{"compound": "SnTiS3Se", "space_group": "Imm2, #44", "system": "Se-site Sb, site fraction 1/6", "method": "r²SCAN", "substitutional energy [eV]": 1.32}
{"compound": "AlPt2Hf2Sb", "space_group": "I-42d, #122", "system": "(110) face, film thickness 6.6 Å", "method": "vdW-DF-cx", "remark": "doubtful: it includes the strain energy of another functional's geometry", "specific surface energy [J m-2]": 2.14}
{"compound": "MoTiHf6C6N2", "space_group": "Imm2, #44", "method": "r²SCAN", "avg. distance from Ti to its 6 NNs [Å]": 2.241}
{"compound": "Pb7S2Se2Te3", "space_group": "C2/m, #12", "system": "neutral Pb monovacancy (site 4 of 4), 42 atoms per supercell", "method": "GGA-PBEsol", "computed widest gap in the density of states around EF [eV]": 0.647, "computed energy of the lowest unoccupied state relative to the highest occupied state [eV]": 0.000}
{"compound": "InSb2S4F", "system": "Sb-site As (5-fold site) in a sheet, site fraction 1/8", "method": "r²SCAN", "remark": "doubtful", "E_vac − E_CBM [eV]": 4.04}
{"compound": "ZnCoRuTa", "space_group": "F-43m, #216", "system": "(110) face, film thickness 8.5 Å", "method": "r²SCAN", "WF [eV]": 4.66}
{"compound": "TaAu3SeS3", "space_group": "R3m, #160", "method": "r²SCAN", "volume per atom [Å3/atom]": 26.5}
{"compound": "Ni3CoFe3", "space_group": "R3m, #160", "system": "(11-20) face, film thickness 4.9 Å", "method": "r²SCAN", "magnetic moment per atom [μB per atom]": 1.89}
{"compound": "RuRbCl6", "space_group": "R-3m, #166", "system": "Cl-site Br, site fraction 1/24", "method": "r²SCAN", "computed widest gap in the density of states around EF [eV]": 0.757, "computed energy of the lowest unoccupied state relative to the highest occupied state [eV]": 0.757}
{"compound": "CuPdNi3", "space_group": "Cmcm, #63", "method": "GGA-PBEsol", "magnetic moment per atom [μB per atom]": 0.41}
{"compound": "PtSn2Se4S2", "space_group": "C2/m, #12", "method": "PET-OMat-S+D3(BJ) (machine-learned potential)", "remark": "doubtful: it relaxed to a cell whose proportions differ from the given one's by over 8%", "incompressibility [GPa]": 43}
{"compound": "Sn3CuAu", "space_group": "P-1, #2", "system": "(010) face, film thickness 13.8 Å", "method": "GGA-PBEsol", "WF [eV]": 4.31}
{"compound": "IrW3Ta4", "space_group": "Pmmm, #47", "system": "Ta-site Zr (next to 2 Ir and 6 W), site fraction 1/16", "method": "r2SCAN+SOC", "remark": "doubtful: it includes the strain energy of another functional's geometry", "substitutional energy [eV]": 0.51}
{"compound": "CaPtGe", "space_group": "P213", "method": "BEEF-vdW", "volume per atom [Å3/atom]": 23.4, "experiment": "CaPtGe (Pnma): volume 19.59 Å³/atom (diffraction)"}
{"compound": "Cu2MgSiSe3Te", "space_group": "Cm, #8", "system": "(010) face, film thickness 12.2 Å", "method": "HISS", "computed minimum direct band gap [eV]": 2.914}
{"compound": "Hf2CSb", "space_group": "P6_3/mmc, #194", "system": "neutral Hf monovacancy, 32-site supercell, all Δμ = 0 relative to the elemental phases", "method": "SCAN", "remark": "doubtful: it includes the strain energy of another functional's geometry", "energy of formation [eV]": 3.72}
{"compound": "Sr4PbS5", "space_group": "I4/mmm", "method": "r2SCAN+rVV10", "reciprocal of the direction-averaged inverse hole effective mass [mₑ]": 0.251}
{"compound": "Mn2Fe", "space_group": "C2/m", "system": "(001) surface, 11.2 Å film", "method": "GGA-PBEsol", "average nearest-neighbor distance [Å]": 2.332, "slab thickness d between the centres of the outermost atoms [Å]": 9.439, "minimum nearest-neighbour distance [Å]": 2.255}
{"compound": "BaNbP2O8", "space_group": "C2/m", "method": "vdW-DF-cx", "remark": "doubtful: the average over energy may be far from the value at the Fermi level itself, and can even change the other way", "near-Fermi-level density of states (DOS, window half-width ≈ 0.4 eV) [states/eV per atom]": 0.524}
{"compound": "Sn4PtIr3La2", "space_group": "P-4m2, #115", "system": "neutral Pt self-interstitial, 30-site supercell, all Δμ = 0 relative to the elemental phases", "method": "r²SCAN", "energy of formation [eV]": 0.47}
{"compound": "ordered AlP0.125As0.625Sb0.25", "space_group": "Cm, #8", "system": "neutral Sb monovacancy (site 1 of 2), 48 atoms per supercell", "method": "r2SCAN+D3(BJ)", "net spin magnetisation per cell [μ_B]": 1, "highest spin moment of any atom [μ_B]": 0.142}
{"compound": "ordered MnCoSi0.5Ge0.5", "space_group": "P-6m2, #187", "system": "(11-20) face, film thickness 6.0 Å", "method": "GGA-PBEsol", "WF [eV]": 4.83}
{"compound": "Ca3PdAl3Ge2", "space_group": "P-62m", "method": "SG4", "enthalpy of formation [eV/atom]": -0.65}
{"compound": "In6Ag7", "space_group": "R-3m, #166", "method": "r²SCAN", "remark": "doubtful", "near-Fermi-level density of states (DOS, window half-width ≈ 0.4 eV) [states/eV per atom]": 0.337}
{"compound": "MnI4", "space_group": "P-1", "system": "neutral I vacancy (1-fold site), 30-atom cell", "method": "SOGGA11", "net spin magnetisation per cell [μ_B]": 19, "highest spin moment of any atom [μ_B]": 3.682}
{"compound": "ZnPt2Sc", "space_group": "I4/mmm, #139", "system": "neutral Sc antisite on the Pt site, 32-site supercell, all Δμ = 0 relative to the elemental phases", "method": "HSE", "remark": "doubtful: it includes the strain energy of another functional's geometry", "energy of formation [eV]": 1.99}
{"compound": "In4AuTi5", "space_group": "P4/mmm, #123", "method": "HSE", "remark": "doubtful: it includes the strain energy of another functional's geometry", "enthalpy of formation [eV/atom]": -0.24}
{"compound": "Pt5S5Se3Te2", "space_group": "P3m1", "system": "Bi substituting for Se (site 1 of 3), 1 in 9", "method": "r2SCAN+D3(BJ)", "near-Fermi-level density of states (DOS, window half-width ≈ 0.4 eV) [states/eV per atom]": 0.285}
{"compound": "NbV5W4", "space_group": "P4/mmm", "method": "MACE-MPA-0 (machine-learned potential)", "enthalpy of formation [eV/atom]": -0.05}
{"compound": "ordered Cs1.5Rb0.5CdPb", "space_group": "Pm, #6", "method": "LDA", "remark": "doubtful: it includes the strain energy of another functional's geometry", "enthalpy of formation [eV/atom]": -0.21}
{"compound": "RhCo2Al3", "space_group": "P4/mmm", "system": "(110) surface, 6.1 Å film", "method": "GGA-PBEsol", "remark": "doubtful", "magnetic moment per atom [μB per atom]": 0.00}
{"compound": "CrCu2S4", "space_group": "P-42m, #111", "method": "rVV10", "shear modulus (VRH average) [GPa]": 15.87, "VRH Young's modulus [GPa]": 40.85, "C11 [GPa]": 106.4, "C12 [GPa]": 17.45, "C13 [GPa]": 10.23, "C33 [GPa]": 36.55}